At the MACE-MPA-0 (machine-learned potential) level, Ti4AlO2S (P-6m2) (remark: doubtful: it relaxed to a cell whose proportions differ from the given one's by over 8%) shows a lowest optical phonon at the zone centre (negative if imaginary) of 103.1 cm⁻¹. At the PET-OMat-S (machine-learned potential) level, BaLuCu2Ge2 (P-3m1, #164) shows an energy of formation of -0.54 eV/atom. At the r2SCAN level, BeO (F-43m) shows a volume of 6.8 Å³/atom. Measurements on BeO (P63mc) find a volume of 6.90 Å³/atom (diffraction). At the r2SCAN level, CaIrPtSi2 (I-4m2, #119) shows a density of states within about 0.2 eV of the Fermi level of 0.349 states/eV per atom. At the SG4 level, YInCu2O4 (R-3m) (2 + 2 superlattice) shows a volume of 14.4 Å³/atom. According to HSEsol, Ba3MgZn2Cu6 (C2/m, #12) has a theoretical band gap of 0.00 eV. At the LDA level, GaAlB3N5 (R3m, #160) ((0001) biaxial strain, ε = +1.5%) shows an energy relative to the unstrained cell of 7.014 meV/atom and a mean in-plane stress, positive in tension of 9.423 GPa. At the SevenNet-l3i5 (machine-learned potential) level, WMoIrCo (Pmmm, #47) (keeping the WMoIrPt lattice) shows a lowest optical phonon at the zone centre (negative if imaginary) of -61.92 cm⁻¹.